First-principles data

| compound | symmetry | system | theory | result | expt. |
|---|---|---|---|---|---|
| In6WO12 | R-3 | (11-20)-plane biaxial strain: +0.75% | HSE06 | volume 12 Å³ per atom | unstrained In6WO12 (R-3): volume 12.19 Å³/atom (diffraction) |
| MoCo2Pt | I4/mmm | - | LDA | calculated band gap 0.0 eV | - |